DFT results

SiCl₃ in R3̄, at 4 GPa
functional: r2SCAN+D3(BJ)
remark: without LO-TO splitting
top zone-centre optical mode: 648 cm^-1

SrNiGaGe2 in I4mm
functional: MACE-MPA-0 (machine-learned potential)
remark: without LO-TO splitting
top zone-centre optical mode: 213 cm^-1

WV₂Cr in P4mm
functional: DFT-LDA
electronic DOS in a window of about ±0.4 eV centered on the Fermi energy: 0.944 states/eV per atom

BaZnOSe in P6₃mc
functional: DFT (PBEsol)
ΔE_f: -1.79 eV/atom

TiAl₂ in P6₃/mmc, on the lattice of ScAl2
functional: HSE06 hybrid DFT
calculated band gap: 0.00 eV

AgHg₂GaTe₄ in I4̄2m
functional: DFT (PBEsol)
remark: without LO-TO splitting
top zone-centre optical mode: 192 cm^-1

L10 AuCu, -1.6% uniaxial strain along [001]
functional: r2SCAN meta-GGA
remark: without LO-TO splitting
top zone-centre optical mode: 193 cm^-1

rock-salt InN in Fm3̄m
functional: GFN1-xTB (tight binding)
volume: 14.4 Å^3/atom
experiment: InN (P63mc): volume = 15.39 Å³/atom (diffraction)

Mo₂VSi₆ in C222, on the lattice of Ti2VSi6
functional: OFR2
electronic DOS in a window of about ±0.2 eV centered on the Fermi energy: 0.322 states/eV per atom

PbSn₅S₆ in C2/m
functional: HSE06 hybrid DFT
ΔE_f: -0.36 eV/atom

Rb4STe in R-3m
functional: DFT (PBEsol)
ΔE_f: -0.99 eV/atom

K₂SeI₄ in I4/mmm, +1.12% shear strain between [001] and [110]
functional: r2SCAN+SOC
energy relative to the unstrained structure: 0.061 meV/atom
tangential stress: 0.040 GPa

K₅AuI₂Br₂ in Cm
functional: PET-OMAD-S (machine-learned potential)
volume: 38.5 Å^3/atom

Cu₂Al₂Te₂SeS in P1
functional: r2SCAN+D3(BJ)-ATM
ΔE_f: -0.61 eV/atom

Ga₂AlBN₄ in P4̄2m, +1.5% biaxial strain in the (001) plane
functional: HSE06 hybrid DFT
calculated smallest valence-to-conduction band gap at the same k-point: 4.196 eV

HfNb2Si2C5 in R3m
functional: r2SCAN+SOC
volume: 13.0 Å^3/atom

Mg₂ZnO₃ in P6̄m2, -1% biaxial strain in the (0001) plane
functional: r2SCAN meta-GGA
energy relative to the unstrained structure: 1.935 meV/atom
mean biaxial stress (tension positive): -2.784 GPa

InSbCl₆ in P312
functional: r2SCAN+D3(BJ)
reciprocal of the direction-averaged inverse hole effective mass: 1.880 m0

NiPt₂Au₉ in C2/m, +3% biaxial strain in the (001) plane
functional: HSE06 hybrid DFT
calculated band gap: 0.00 eV

Rb₂OsO₂F₄ in C2/m
functional: SevenNet-l3i5 (machine-learned potential)
volume: 17.3 Å^3/atom

Sc₂SiGeSe₆ in R3
functional: DD-RSH-CAM
calculated smallest valence-to-conduction band gap at the same k-point: 2.331 eV

Y2BiO2 in I4/mmm, +4.5% uniaxial strain along [100], other dimensions held
functional: r2SCAN meta-GGA
electronic DOS in a window of about ±0.2 eV centered on the Fermi energy: 0.128 states/eV per atom
uniaxial stress (tension positive): 5.503 GPa

HfIn₂N₂ in Pm
functional: r2SCAN+D3(BJ)
ΔE_f: -0.57 eV/atom

L12 ZrRh3 in Pm-3m, +3.6% biaxial strain in the (111) plane, other dimensions held
functional: DFT (PBEsol)
calculated band gap: 0.00 eV

YCo₂SiSb in I4mm
functional: mBEEF
magnetic moment per atom: 0.29 μB/atom

CrSe2 in R-3m
functional: rVV10
remark: without LO-TO splitting
top zone-centre optical mode: 241 cm^-1

CaZnAl in F4̄3m
functional: PET-MAD-S 1.6 (machine-learned potential)
remark: without LO-TO splitting
top zone-centre optical mode: 207 cm^-1

BaAg₂SnS₂Se₂ in C2
functional: HSE06 hybrid DFT
calculated band gap: 1.03 eV

In3GaO6 in Cmc21, at 12 GPa
functional: DFT (PBEsol)
remark: doubtful
ε(0): 14.2

CsRbK₂CdAs₂ in R3m
functional: BLYP
calculated smallest valence-to-conduction band gap at the same k-point: 0.751 eV

Cd₂Sn₂AsSb₃ in C2, +3% uniaxial strain along [100], other dimensions held
functional: SevenNet-l3i5 (machine-learned potential)
remark: without LO-TO splitting
top zone-centre optical mode: 177 cm^-1

SnWMoS₆ in Cm
functional: r2SCAN+rVV10
ΔE_f: -0.65 eV/atom